Computed values

With DFT-PBE, we obtain for ordered V3Ge0.5Si0.5 (Pm-3) a volume per atom of 13.2 A^3/atom.
Calculations on the (100) surface of CuAl6 (C2/m) (4.4 Å film) with PET-OMAD-S (machine-learned potential) yield a surface energy per unit area of 1.04 J m-2.
With DFT-PBEsol, we obtain for a neutral Sn vacancy in SnSiGe2 (P3m1) (36-atom cell, from the pure elements) a ΔEf of 2.46 eV.
Calculations on Ni3Zn3Ge2 (Pmm2) with DFT-PBEsol yield a density of states within about 0.4 eV of the Fermi energy of 0.421 states/eV per atom.
Calculations on a neutral vacancy on the Al sublattice in AlTc2 (I4/mmm) (supercell of 27 atoms) with DFT-PBEsol yield a mean outward NN displacement Δr around the defect of -0.012 angstrom and a largest displacement of a host atom of 0.058 angstrom.
Calculations on a neutral Li vacancy in LiAg2 (P2/m) (24-atom cell, Li-rich) with DFT-r2SCAN (remark: doubtful: it includes the strain energy of another functional's geometry) yield a ΔEf of 0.92 eV.
With DFT-PBEsol, we obtain for an Ag dopant on a Rh site in RhTi2 (I4/mcm) (Ag doping level: 25%) a density of states within about 0.4 eV of the Fermi energy of 1.536 states/eV per atom.
Experiment gives InTe (Fm-3m) a volume of 29.22 Å³/atom (diffraction). With PBE+D3(BJ), we obtain for InTe (R3m) a volume per atom of 35.2 A^3/atom.
With HSE06@PBE, we obtain for the (100) surface of GaAlN2 (Pmn21) (7.9 Å film) a calculated electronic band gap of 3.52 eV.
Calculations on a Fe dopant on a Si site (site 4 of 4) in C2SiTi (P3m1) (sublattice concentration 1/12) with DFT-PBEsol (remark: doubtful: it includes the strain energy of another functional's geometry) yield a substitutional energy of 2.96 eV.
Calculations on ScNbC2 (R-3m) with DFT-PBEsol yield a lattice constant a of 3.175 angstrom, a c-axis length of 15.78 angstrom, a mass density of 5.852 g cm⁻³, a mean nearest-neighbour distance of 2.236 angstrom and a minimum atomic pair distance r_min of 2.215 angstrom.
When SSn (Pnma) is measured, the electron affinity is 3.65 eV (single crystal, 300 K, XPS and IPES). Calculations on SSn(010) surface (Pnma) (8.0 Å thick layer) with DFT-PBE yield an electron affinity (EA) of 3.96 eV.
With PET-OMAD-S (machine-learned potential), we obtain for Cu4KMo4N8Na3 (I-4m2) a largest normal-mode wavenumber at the simulation cell's Brillouin-zone center of 531.1 1/cm.
With PET-MAD-S 1.6 (machine-learned potential), we obtain for an As dopant on a Te site (site 3 of 6) in a sheet of BiSb3Te6 (sublattice concentration 1/18) a substitutional energy of 0.70 eV.
With LDA (VWN), we obtain for a (11-20) film of NaBiS2 (about 8 Å thick ({110} on the underlying cubic axes), with Sb for the outermost Bi) a calculated electronic band gap of 1.64 eV.
With DFT-PBEsol, we obtain for BiO3Rb (Pm-3m) a Poisson's ratio (Voigt–Reuss–Hill average) of 0.184, a longitudinal sound velocity vl (polycrystalline) of 5.018 km/s, a speed of sound (shear waves, polycrystal) of 3.123 km/s and an elastic-constant Debye temperature TD of 411.3 K.